Calculated properties

Q: What does r2SCAN+rVV10 give for Ta2Pt3Se4S4 [Pbam]?
A: The area-weighted mean surface energy from the Wulff construction is 0.47 J m-2, the relative area of the most exposed facet family in the Wulff construction is 65 %, the flatness of the crystal's equilibrium form is 1.13, the elongation of the equilibrium crystal shape is 3.68, the equilibrium crystal shape (ECS) sphericity Ψ is 0.74 and the nanoparticle formation energy (size 5 nm) is -0.661 eV atom⁻¹.

Task: estimate the r2SCAN+rVV10 result for NbMo<sub>3</sub>O<sub>8</sub> [P1].
Answer: maximum local magnetic moment 0.30 μ_B, μ_0M_s 0.00 T, spin polarization ratio at the Fermi energy (absolute value) 0.00 % and energy by which FM order is favored over the best competing order -9 meV per magnetic atom

Task: estimate the the study of a defect (r2SCAN, against HSE06's band edges, with one trapped carrier's self-interaction removed) result for a Li-for-Mg substitution (Li<sub>Mg</sub>) in chalcopyrite MgSiAs<sub>2</sub>.
Answer: dopant defect formation energy with E<sub>F</sub> at the centre of the gap 0.34 eV

Q: What does HSE give for BaSb2O6 [P-31m]?
A: The calculated energy gap is 4.83 eV.

Task: estimate the r²SCAN result for willemite-II Si<sub>3</sub>N<sub>4</sub>.
Answer: V/N 9.5 Å3/atom
Experimentally, Si3N4 (P63/m) has a volume of 10.40 Å³/atom (295 K, diffraction).

Q: What does r²SCAN give for Sc<sub>6</sub>ReN<sub>8</sub> [Fm-3m]?
A: The ρ<sub>calc</sub> is 5.37 g/cc, the signed distance to the hull of all other phases (positive above) is 82 meV per atom, the cohesive energy of the solid is 6.32 eV atom⁻¹ and the density of states at the Fermi energy is 0.24 per eV per atom.

Q: What does HSE give for Sr2ZnO3 [Immm]?
A: The calculated smallest valence-to-conduction band separation at the same k-point is 2.47 eV.

Task: estimate the HSE result for Mg6AsPN2 [Pmn21].
Answer: calculated energy gap 2.32 eV

Q: What does r2SCAN+rVV10 give for Ag<sub>4</sub>PbMg<sub>2</sub>SnS<sub>8</sub> [P-4]?
A: The bulk modulus B<sub>0</sub> is 58 GPa.

Task: estimate the r2SCAN+rVV10 result for KBaGaC6 [P-3m1].
Answer: V/N 17.4 Å3/atom

Task: estimate the r2SCAN+rVV10 result for Li2Mg5In2O9 [Cm].
Answer: shear modulus G 107 GPa and Young's modulus E 259 GPa

Q: What does r²SCAN give for the (110) surface plane of Cs<sub>2</sub>MgGeTe<sub>2</sub>Se<sub>2</sub> [P-42<sub>1</sub>m]?
A: The E<sub>vac</sub> − E<sub>VBM</sub> (semilocal DFT) is 3.27 eV and the electron affinity χ from a semilocal functional is 1.54 eV.

Q: What does HSE give for CdTe [Pnnm]?
A: The calculated smallest valence-to-conduction band separation at the same k-point is 1.61 eV.
Experimentally, CdTe (cubic, F-43m) has a band gap of 1.44 eV (direct).

Q: What does r²SCAN give for ZnAl<sub>2</sub>GeN<sub>4</sub> [I-42m]?
A: The net magnetization is 0.00 μ_B/atom.

Q: What does r2SCANh give for VS [P2<sub>1</sub>/m]?
A: The E<sub>form</sub> is -1.51 eV atom⁻¹.
Experiment gives VS (phase not stated) a formation enthalpy of -0.974 eV/atom (298 K).

Q: What does r²SCAN give for Ni<sub>5</sub>Al<sub>6</sub> [Immm]?
A: The V/N is 12.5 Å3/atom.